First-principles data

rock-salt YN (space group Fm-3m), +3% uniaxial strain along [001], other dimensions held / HISS / calculated direct gap Eg,dir: 2.139 eV / strain energy: 12.58 meV per atom / uniaxial stress σ (positive in tension): 8.719 GPa; vs lab value: unstrained YN (Fm-3m): smallest direct gap 1.45 eV (powder, optical absorption edge)
AuInS2 (space group R-3m) / r²SCANh / calculated direct gap Eg,dir: 2.095 eV
monoclinic C2HgN2S2 (space group P21/c) / HSE12s / calculated direct gap Eg,dir: 3.760 eV
orthorhombic Y2SeO5 (space group Aem2) / HSE06+D3(BJ) / calculated direct gap Eg,dir: 4.790 eV / directional harmonic mean hole mass ⟨1/mh*⟩⁻¹: 1.849 m_e
WZ InP, -1.6% isotropic strain within the (11-20) plane / r2SCAN meta-GGA / calculated direct gap Eg,dir: 1.194 eV; vs lab value: InP (P63mc): band gap 1.42 eV (nanostructure, 300 K, photoluminescence)
tetragonal Be2SnSiP4 (space group I-4) / vdW-DF3-opt1 / calculated direct gap Eg,dir: 1.237 eV
orthorhombic Bi2WO6 (space group Aea2), under an applied pressure of 8 GPa / DD-PBE0+SOC / calculated direct gap Eg,dir: 2.899 eV
InGaSTe (space group Pm), +2% biaxial strain in the (001) plane, other dimensions held / AM05 / calculated direct gap Eg,dir: 1.172 eV
trigonal SrCaPCl (space group P3m1) / TPSSh / calculated direct gap Eg,dir: 2.773 eV
hexagonal ordered Mg0.75Zn0.25O (space group P-6m2) / HSE06 hybrid DFT / calculated direct gap Eg,dir: 4.522 eV
cubic Rb3TeF (space group Pm-3m) / DSH / calculated direct gap Eg,dir: 3.985 eV
rhombohedral Cs3Rb2CuSb2 (space group R-3m) / evGW@r²SCAN / calculated direct gap Eg,dir: 2.490 eV
hexagonal YHBrI (space group P63mc), under an applied pressure of 3 GPa / GW (G₀W₀@HSE06) / calculated direct gap Eg,dir: 5.043 eV
SnSi3 (space group Cm), +3% biaxial strain in the (001) plane, other dimensions held / mBJ / calculated direct gap Eg,dir: 1.159 eV
theta-Al2O3, uniaxial strain ∥ [100]: +1.6% / r2SCAN meta-GGA / calculated direct gap Eg,dir: 5.791 eV; vs lab value: unstrained Al2O3 (R-3c): band gap 8.8 eV
Cd5S2SeTe2 (space group I-4m2) / DSH / calculated direct gap Eg,dir: 1.628 eV
monoclinic AlB2N3 (space group Cm) / HSE06 hybrid DFT / calculated direct gap Eg,dir: 4.644 eV
Ba3Sb2O8 (space group R-3m) / HSE06 hybrid DFT / calculated direct gap Eg,dir: 4.722 eV
2H-GaP, -0.75% isotropic strain within the (10-10) plane / M06-SX / calculated direct gap Eg,dir: 2.254 eV; vs lab value: GaP (P63mc): band gap 2.19 eV (nanostructure, film, 10 K, photoluminescence excitation)
ScAlN2 (space group R3m) / DD-RSH-CAM / calculated direct gap Eg,dir: 4.901 eV
ZnPb2HgS4 (space group P-42m), on the lattice of ZnCd2HgS4 / r2SCAN meta-GGA / calculated direct gap Eg,dir: 1.251 eV
rhombohedral CaZrO3 (space group R3c) / PBEsol0 / calculated direct gap Eg,dir: 6.909 eV / VRH shear modulus G: 83.73 GPa / polycrystalline Young's modulus (Hill): 215.0 GPa / elastic stiffness constant C11: 310.2 GPa / elastic stiffness constant C12: 134.7 GPa / elastic stiffness constant C13: 105.4 GPa; vs lab value: CaZrO3 (Pnma): Young's modulus 180 GPa (ceramic)
Sc3Al2N5 (space group R-3m), +3% biaxial strain in the (0001) plane / WC / calculated direct gap Eg,dir: 1.686 eV
orthorhombic Al3P2Sb (space group Imm2) / DD-r²SCANH / calculated direct gap Eg,dir: 1.442 eV
monoclinic Mg4TaNbN6 (space group C2) / r²SCAN+D3(BJ)-ATM+SOC / calculated direct gap Eg,dir: 1.712 eV
trigonal PbCdSSe (space group P3m1), using the PbHgSSe cell parameters / r²SCANh / calculated direct gap Eg,dir: 2.265 eV
cubic TiRuAl2 (space group F-43m) / HSE06 hybrid DFT / calculated direct gap Eg,dir: 0.857 eV
monoclinic NaC2O2 (space group C2/m) / DFT-LDA / calculated direct gap Eg,dir: 2.182 eV
pyrochlore Lu2Ti2O7 (space group Fd-3m) / DD-RSH-CAM+SOC / calculated direct gap Eg,dir: 5.522 eV
Pb3Zn2S5 (space group R-3m) / HSE06 hybrid DFT / calculated direct gap Eg,dir: 1.251 eV / directional harmonic mean hole mass ⟨1/mh*⟩⁻¹: 0.264 m_e
In2Al2PSb3 (space group Pmm2) / PBE0 / calculated direct gap Eg,dir: 1.597 eV
hexagonal Y2CN2O2 (space group P63/mmc), +2.25% [0001] uniaxial strain, lateral dimensions fixed / DD-r²SCANH / calculated direct gap Eg,dir: 6.239 eV